{"formula": "hexagonal W3Mo5N8", "sg": "P-6m2", "case": "-0.75% biaxial strain in the (0001) plane", "xc": "r2SCAN meta-GGA", "calculated band-gap energy [eV]": 0.0}
{"formula": "CdSiN2", "sg": "R3m", "case": "on the lattice of ZnSiN2", "xc": "PBE+D3(BJ)", "calculated band-gap energy [eV]": 0.2}
{"formula": "hexagonal TaMoTe4", "sg": "P-6m2", "xc": "DFT-LDA", "calculated band-gap energy [eV]": 0.0}
{"formula": "monoclinic HfSSe", "sg": "C2/m", "xc": "rev-vdW-DF2", "calculated band-gap energy [eV]": 0.5}
{"formula": "monoclinic SiTeI2", "sg": "C2/m", "xc": "DFT (PBE)", "calculated band-gap energy [eV]": 0.0}
{"formula": "hexagonal In2SeS", "sg": "P-6m2", "xc": "PBE+D4", "calculated band-gap energy [eV]": 0.5}
{"formula": "orthorhombic In3Ga2P3As2", "sg": "Imm2", "case": "+1.5% biaxial strain in the (010) plane, other dimensions held", "xc": "HSE06 hybrid DFT", "calculated band-gap energy [eV]": 1.1}
{"formula": "BaPbHf2O6", "sg": "P4/mmm", "xc": "HSE06@PBE", "calculated band-gap energy [eV]": 4.9}
{"formula": "rhombohedral LaInO3", "sg": "R-3c", "xc": "HSEsol", "calculated band-gap energy [eV]": 4.4}
{"formula": "Bi2OTe2", "sg": "P4/nmm", "case": "on the lattice of Bi2OSe2", "xc": "HSE06@PBE", "calculated band-gap energy [eV]": 0.6}
{"formula": "γ-Si3N4", "sg": "Fd-3m", "case": "+1.2% biaxial strain in the (001) plane", "xc": "HSE06@PBE", "calculated band-gap energy [eV]": 4.5, "experimental value": "unstrained Si3N4 (cubic spinel, Fd-3m): band gap = 4.8 eV (powder, soft X-ray absorption and emission spectroscopy)"}
{"formula": "orthorhombic BaTiO3", "sg": "C2221", "case": "+2.4% biaxial strain in the (001) plane", "xc": "LAK", "calculated band-gap energy [eV]": 2.6, "experimental value": "unstrained BaTiO3 (P4mm): band gap = 3.2 eV"}
{"formula": "orthorhombic Ti2N2O", "sg": "Cmc21", "xc": "DFT (PBEsol)", "calculated band-gap energy [eV]": 2.1}
{"formula": "orthorhombic RuCo5", "sg": "Amm2", "case": "+3% biaxial strain in the (100) plane", "xc": "DFT (PBE)", "calculated band-gap energy [eV]": 0.0}
{"formula": "hexagonal Al2SeS", "sg": "P-6m2", "xc": "PBE+D3(BJ)", "calculated band-gap energy [eV]": 1.3}
{"formula": "phosgenite-type Pb2CO3Br2", "xc": "HSE06@PBE", "calculated band-gap energy [eV]": 3.7}
{"formula": "monoclinic Ta2VMn", "sg": "P2/m", "case": "+1% biaxial strain in the (001) plane", "xc": "DFT-LDA", "calculated band-gap energy [eV]": 0.0}
{"formula": "orthorhombic TaBiO4", "sg": "Cmcm", "xc": "rSCAN", "calculated band-gap energy [eV]": 2.6, "experimental value": "TaBiO4 (P-1): band gap = 2.77 eV (powder, UV-visible diffuse reflectance)"}
{"formula": "trigonal BaSrCd4As4", "sg": "P-3m1", "case": "at 0.5 GPa", "xc": "r2SCAN meta-GGA", "calculated band-gap energy [eV]": 0.7}
{"formula": "monoclinic H2CdGeO4", "sg": "Pm", "case": "-0.5% biaxial strain in the (001) plane", "xc": "HSE06@PBE", "calculated band-gap energy [eV]": 3.0}
{"formula": "trigonal LaScO3", "sg": "P3m1", "xc": "GW (G₀W₀@PBE)", "calculated band-gap energy [eV]": 5.3, "experimental value": "LaScO3 (Pnma): band gap = 6.0 eV (onset of optical conductivity)"}
{"formula": "A-type La2O3", "case": "-3% biaxial strain in the (0001) plane, other dimensions held", "xc": "PBE0@PBE", "remark": "doubtful: the step to a band edge, which was taken from another method's bands, may not hold here", "calculated band-gap energy [eV]": 6.4, "experimental value": "unstrained La2O3 (P-3m1): band gap = 6.0 eV (approximate)"}
{"formula": "zinc blende GaP", "sg": "F-43m", "case": "-2% biaxial strain in the (110) plane", "xc": "GW (G₀W₀@PBE)", "calculated band-gap energy [eV]": 1.7, "experimental value": "unstrained GaP (cubic, F-43m): band gap = 2.26 eV (300 K)"}
{"formula": "Cr3GaO", "sg": "Pm-3m", "case": "at 15 GPa", "xc": "DFT (PBE)", "calculated band-gap energy [eV]": 0.0}